First-principles data

| compound | symmetry | case | method | calculated minimum direct band gap [eV] | measured |
|---|---|---|---|---|---|
| NaBiO2 | R-3m | - | PBEsol | 1.488 | - |
| tetragonal NaLaTi₂O₆ | No. 123 | - | HSEsol | 3.639 | - |
| PbSn3O4 | Cm | at 0.5 GPa | GLLB-SC | 2.600 | - |
| tetragonal Ga₂AlPAs₂ | No. 119 | -3.6% equibiaxial strain in (100) | LDA | 0.815 | - |
| trigonal Mg₄SnSiO₈ | No. 156 | uniaxial strain ∥ [0001]: +0.5% | HSE06@PBE | 4.708 | - |
| sillimanite (Al2SiO5) | Pnma | +3% biaxial strain in the (100) plane | HSE06@PBE | 6.764 | unstrained Al2SiO5 (Pnma): band gap 9.1 eV (single crystal, XPS valence edge plus core-level electron energy loss onset) |
| hexagonal WS₂ | No. 194 | +3% equibiaxial strain in (0001) | LDA | 1.477 | unstrained WS2 (P63/mmc): smallest direct gap 1.98 eV (300 K, A exciton transition energy, exciton binding not added) |
| hexagonal CdTe | - | -3% equibiaxial strain in (0001) | PBE | 0.579 | CdTe (P63mc): band gap 1.47 eV (film, UV-Vis absorption) |
| trigonal LaBiIn₂O₆ | No. 164 | -2.4% equibiaxial strain in (0001) | PBE+D3 | 2.292 | - |
| monoclinic Ga₂AlBN₄ | No. 8 | pressure: 1.5 GPa | HSE06 | 3.079 | - |
| orthorhombic GeTi₂O₆ | No. 21 | - | LDA | 3.630 | - |
| NaCuSe | P4/nmm | +2% uniaxial strain along [110] | HSE06 | 1.248 | - |
| orthorhombic HfSnO₄ | No. 65 | - | GW (G0W0 from PBEsol) | 3.727 | - |
| rhombohedral LaYAl₂O₆ | No. 155 | uniaxial strain ∥ [0001]: +0.5% | HSE06@PBE | 6.750 | - |
| monoclinic ordered Cd₀.₂₅Zn₀.₇₅S | No. 6 | using the CdZn₃Se₄ cell parameters | HSE06 | 2.485 | Cd0.25Zn0.75S (alloy, P63mc): band gap 3.2 eV (film, optical absorption) |
| w-BN | No. 186 | uniaxially strained by +1.5% along [0001], zero transverse strain | r2SCAN | 8.685 | BN (hexagonal (layered), P63/mmc): smallest direct gap 6.42 eV (film, 300 K, photocurrent excitation spectroscopy) |